Simulation summary

TaOI2 (#12)
functional: HSE06
calculated VBM–CBM gap: 1.70 eV

Cs2GeXeF6 (#139)
functional: r²SCAN+rVV10
magnetic moment per atom: 0.00 μ_B/atom

PtI3Cl (#82)
functional: r²SCAN+rVV10
E_f: -0.17 eV/atom

Ba2ScTaSe6 (P-3m1)
functional: r²SCAN+rVV10
V/N: 27.3 Å^3/atom

CoCaH3 (#221), double counting: following, kelvin: 600
functional: PBEsol+DMFT at 600 K, paramagnetic
DMFT gap in the paramagnetic phase: 0.0 eV
mass renormalisation factor within DMFT: 3.7
DMFT electronic specific heat coefficient per formula unit: 14.6 mJ/(mol K²)
largest persistent on-site moment along one axis in the paramagnetic DMFT solution: 0.9 Bohr magnetons
largest single-axis instantaneous local moment from dynamical mean-field theory: 1.48 Bohr magnetons

inverse spinel iron orthotitanate (#74)
functional: r²SCAN+U
V/N: 11.2 Å^3/atom
experiment: Fe2TiO4 (Fd-3m): volume 11.14 Å³/atom (diffraction)

ZrYb2S4 (#65), U: 5, valence: 2
functional: r²SCAN+U, with Yb²⁺ and U = 5 eV
uppermost filled 4f level position calculated with r2SCAN + Hubbard U: 1.4 eV

FeNbI6 (P1)
functional: r²SCAN+U+rVV10
remark: the magnetic order is undecided
maximum local moment m_max: 3.59 Bohr magnetons
Js: 0.00 T
E(lowest non-FM order) − E(FM): -6 meV per magnetic atom

SrLi2P4O12 (#5)
functional: HSE06
calculated VBM–CBM gap: 7.35 eV

Ni2MgH6 (#227)
functional: r2SCAN
magnetic moment per atom: 0.10 μ_B/atom

LiLuMo2O8 (I-4)
functional: r2SCAN
crystallographic density Dx: 5.86 g cm⁻³
ΔE vs. competing phases: 6 meV/atom
cohesive energy (E_coh): 5.89 eV/atom

FeRb2Cl6 (#225)
functional: r²SCAN+U+rVV10
crystallographic density Dx: 3.16 g cm⁻³
DOS(EF): 0.47 per eV per atom

MgCsH3 (#166)
functional: r2SCAN
crystallographic density Dx: 3.21 g cm⁻³
ΔE vs. competing phases: -1 meV/atom
cohesive energy (E_coh): 2.22 eV/atom

ZrPdGe (P-62m)
functional: r2SCAN
E_f: -0.91 eV/atom

Rb2NaIO5 (I4mm)
functional: PBE
E_f: -1.06 eV/atom

bismuth diselenide (BiSe2) (#12)
functional: r²SCAN+rVV10
V/N: 27.8 Å^3/atom

PbSO3 (Pnma)
functional: HSE06
calculated minimum direct energy gap: 5.05 eV

InPdTa (#216)
functional: HSE06
calculated minimum direct energy gap: 0.64 eV

NaBeP (P213)
functional: r²SCAN+rVV10
crystallographic density Dx: 2.03 g cm⁻³
ΔE vs. competing phases: 168 meV/atom
cohesive energy (E_coh): 3.27 eV/atom

PdPS (P21/c)
functional: HSEsol
E_f: -0.57 eV/atom

CrSrRaSbO6 (#216)
functional: r2SCAN
maximum local moment m_max: 2.44 Bohr magnetons
Js: 0.00 T
E(lowest non-FM order) − E(FM): -5.7 meV per magnetic atom

Cr3Mn2Rh (P4/mmm)
functional: r2SCAN
crystallographic density Dx: 7.46 g cm⁻³
ΔE vs. competing phases: 38 meV/atom
cohesive energy (E_coh): 3.91 eV/atom
DOS(EF): 0.20 per eV per atom

TcZr6Sb2 (#189)
functional: r2SCAN
magnetic moment per atom: 0.06 μ_B/atom

Li2BeF4 (Fd-3m)
functional: r²SCAN0
calculated VBM–CBM gap: 13.08 eV